Computed values

## ilmenite NiTiO3 in R-3, at 4 GPa
r2SCAN results
volume: 9.8 Å³ per atom
experimental value: NiTiO3 (R-3) at ambient pressure: volume = 10.11 Å³/atom (diffraction)

## trigonal Sn$_2$ZrSSe$_5$ in P3m1
rVV10 results
volume: 26.3 Å³ per atom